cubic ZnO<sub>2</sub> (Pa-3), -1.5% uniaxial deformation along [111] by r2SCAN meta-GGA -> volume per atom 10 Å³ per atom
HfSn2TiS8 (C2/m) by r2SCAN meta-GGA -> volume per atom 23 Å³ per atom
Gd2Ti2O7 (C2/m) by DFT (PBEsol) -> volume per atom 15 Å³ per atom
monoclinic CaSnCl<sub>4</sub> (C2/m) by rev-vdW-DF2 -> volume per atom 29 Å³ per atom
TiMnIrSn (F-43m) by BLYP -> volume per atom 16 Å³ per atom
tetragonal Pt<sub>6</sub>CuSb (I4/mmm) by MACE-MPA-0 (machine-learned potential) -> volume per atom 16 Å³ per atom
tetragonal SrRhNiBiSb (P4/nmm) by r2SCAN meta-GGA -> volume per atom 22 Å³ per atom
hexagonal SiO<sub>2</sub> (P6<sub>3</sub>22), -2.4% uniaxial deformation along [11-20] by SevenNet-l3i5 (machine-learned potential) -> volume per atom 16 Å³ per atom [lab value: unstrained SiO2 (P3121): volume = 12.58 Å³/atom (diffraction)]
rhombohedral Y<sub>2</sub>C<sub>3</sub>N<sub>6</sub> (R-3c), +3.6% (0001) biaxial strain by PET-OMat-S (machine-learned potential) -> volume per atom 17 Å³ per atom
tetragonal HgGa<sub>6</sub>Al (P4/mmm), at 10 GPa by DFT-LDA -> volume per atom 16 Å³ per atom
cubic NpAl<sub>3</sub> (Pm-3m), +4.5% uniaxial deformation along [110] by SCAN+rVV10 (remark: not the ground state) -> volume per atom 19 Å³ per atom
NbSTe (Cm), at 3 GPa by rVV10 -> volume per atom 23 Å³ per atom
cubic W<sub>3</sub>Pt (Pm-3n) by r2SCAN meta-GGA -> volume per atom 16 Å³ per atom
orthorhombic NbV<sub>3</sub>Mo<sub>2</sub>Si<sub>2</sub> (Pmm2), +1.5% uniaxial deformation along [010] by MACE-MPA-0 (machine-learned potential) -> volume per atom 14 Å³ per atom
rorisite (CaFCl), +2.4% (001) biaxial strain by PET-OMAD-S (machine-learned potential) -> volume per atom 17 Å³ per atom [lab value: unstrained CaFCl (P4/nmm): volume = 17.23 Å³/atom (diffraction)]
cubic Nb<sub>3</sub>In (Pm-3n), +1.5% uniaxial deformation along [110] by PET-OMat-S (machine-learned potential) -> volume per atom 19 Å³ per atom [lab value: unstrained Nb3In (Pm-3n): volume = 18.64 Å³/atom (diffraction)]